With r2SCAN meta-GGA, we obtain for Ga₃Sr₂Zn in Cm a L* value of 80, a CIELAB a* of -5, a b* (CIELAB color) of 0.00 and a colour coordinate C* (CIELAB) of 5.

With r2SCAN meta-GGA, we obtain for F₁₄Mg₃Sr₄ in P6̄2m a bandgap pressure coefficient αP of 69.9 meV/GPa, a calculated volume deformation potential of the band gap aV of -5.55 eV, a calculated dE_g^dir/d ln V of -5.55 eV and a B of 79.4 GPa.

Calculations on Ba₂F₈LaTl in I4̄m2 with r²SCAN shifted to the HSE06 gap yield a direct-transition absorption onset at α = 1 × 10⁴ cm⁻¹ of 6.31 eV, a calculated offset of the absorption onset above the band gap of 0.17 eV, a direct-transition absorption onset at α = 10 × 10⁴ cm⁻¹ of 6.31 eV, an α_dir(589 nm) of 0.00 per μm and a η_max of an ideal 0.5 μm thick solar cell (direct transitions only) of 0.0 %.

Calculations on Ag2Ta2O7 in Fd-3m with r2SCAN meta-GGA yield a plasma frequency ωp of 1.44 eV, a root mean square (RMS) electron velocity on the Fermi surface of 1.72 ×10⁵ m/s, a product of electrical resistivity ρ and carrier mean free path λ of 48.7 ×10⁻¹⁶ Ω m² and a spin polarisation of the current of -94 %.

Calculations on AuBa₃Pd in Amm2 with r2SCAN meta-GGA yield a bare Drude plasma energy of 1.75 eV, a minimum unscreened plasma energy over polarizations of 1.46 eV, a lowest plasmon energy of 8.29 eV, a plasmonic figure of merit −ε′/ε″ at 633 nm of 0.30, a solar absorptance of an opaque sample of 50 % and a visible light transmittance of a 10 nm film of 50 %.

With r²SCAN+rVV10, we obtain for AuBi₃Sr in Pmn2₁ an average Bader volume per Sr atom of 21.6 Å^3, an average Bader volume per Au atom of 29.2 Å^3 and an average Bader volume per Bi atom of 35.3 Å^3.

Calculations on C₄Hf₃Zr in Pm3̄m with r2SCAN meta-GGA yield a shortest Hf–C bond length of 2.33 Å and a shortest Zr–C bond length of 2.33 Å.

With r2SCAN meta-GGA, we obtain for Ge₂Pd₅ in C2/c a shortest Pd–Ge bond length of 2.43 Å.

With r2SCAN meta-GGA, we obtain for niobium pyrophosphate in Pca2₁ an electron DOS effective mass of 2.1 mₑ, an effective conduction band density of states (300 K) of 7.8e+19 per cm³, a CB1–CB2 separation within the CBM spin channel of 0.00 eV, an E_CBM(opposite spin) − E_CBM of 0.48 eV, a hole effective mass mh* of 7.3 mₑ and a mdh* of 3.8 mₑ.

With r²SCAN+rVV10, we obtain for lanthanum sulfide bromide in P2₁/c a shortest La–S bond length of 2.84 Å and a shortest La–Br bond length of 3.06 Å.

Calculations on B₂NbNi in Pnma with r2SCAN meta-GGA yield a maximum ρλ over the transport axes of 14.5 ×10⁻¹⁶ Ω m².

Calculations on AuSbY in P6₃/mmc with r2SCAN meta-GGA yield an average Bader volume per Y atom of 16.4 Å^3, an average Bader volume per Au atom of 25.6 Å^3 and an average Bader volume per Sb atom of 31.8 Å^3.

Calculations on Pu2H4Se in R-3m with r2SCAN meta-GGA yield an electric field gradient (EFG) Vzz at selenium nuclei of 5.26 ×10²¹ V/m² and an asymmetry parameter η of the Se EFG tensor of 0.00.

With r2SCAN meta-GGA, we obtain for the 119Sn Mössbauer spectrum of La3NiRh2InSn2 in Amm2 a tin isomer shift referenced to SnO₂ or CaSnO₃ of 1.81 mm/s, a Sn Mössbauer ΔEQ of -0.77 mm/s, an electric field gradient (EFG) Vzz at tin nuclei of 8.75 ×10²¹ V/m² and an asymmetry parameter η of the Sn EFG tensor of 0.61.

With r2SCAN meta-GGA, we obtain for Pd2In2Al in P-3m1 a L* value of 77, a CIELAB a* of -1, a b* (CIELAB color) of 1 and a colour coordinate C* (CIELAB) of 1.

Calculations on Ir₂TiZr in Cmcm with r2SCAN meta-GGA yield a shortest Ti–Ir bond length of 2.58 Å and a shortest Zr–Ir bond length of 2.76 Å.

Calculations on As₃Hf₄P in P3̄m1 with r2SCAN meta-GGA yield an average Bader volume per Hf atom of 13.9 Å^3, an average Bader volume per As atom of 25.2 Å^3 and an average Bader volume per P atom of 22.7 Å^3.

Calculations on Fe₈Mo₃W in P3m1 with r2SCAN meta-GGA yield a modulus of rigidity of 111 GPa, a Young's modulus of 282 GPa, a ν of 0.27, a ρ_calc of 9.78 g/cm3, a B of 207 GPa and a universal anisotropic index of 0.02.

Calculations on Hf₂MgNa₂S₆ in C2/m with r2SCAN meta-GGA yield a convex hull distance ΔE_hull of 0.0 meV per atom, an atomisation energy per atom of 4.87 eV/atom, a ρ_calc of 4.31 g/cm3 and a ΔHf (incl. SOC) of -1.747 eV/atom.

With r²SCAN shifted to the HSE06 gap, we obtain for Bi3O3(AsO4) in R3m a RI (long-wavelength limit) of 2.19, an electronic contribution to the dielectric constant of 4.79, a n at 589 nm of 2.27, a double refraction at long wavelengths of 0.075, a birefringence (λ = 589 nm) of 0.090 and an Abbe value of 19.

With r²SCAN+rVV10, we obtain for C₈H₂₂N₈NiO₁₀ in P1̄ a magnetization of 0.060 T.

With r2SCAN meta-GGA, we obtain for Zr2CoAl3 in R-3m an electric field gradient (EFG) Vzz at zirconium nuclei of -0.53 ×10²¹ V/m², an asymmetry parameter η of the Zr EFG tensor of 0.41, an unsigned quadrupole coupling constant (QCC) of Zr of 2.24 MHz, a position of the highest-frequency peak in the zirconium NQR spectrum of 0.653 MHz, an electric field gradient (EFG) Vzz at cobalt nuclei of 2.31 ×10²¹ V/m² and an asymmetry parameter η of the Co EFG tensor of 0.18.

In experiments on La2TeO6 (P212121), the band gap is 4.3 eV (powder, diffuse reflectance). With HSE06 hybrid DFT, we obtain for lanthanum orthotellurate in P2₁/c a calculated band gap Eg of 5.38 eV.

With r2SCAN meta-GGA, we obtain for Ru₄Sc₃Zr in R3̄m a volume per atom of 16.5 Å3/atom.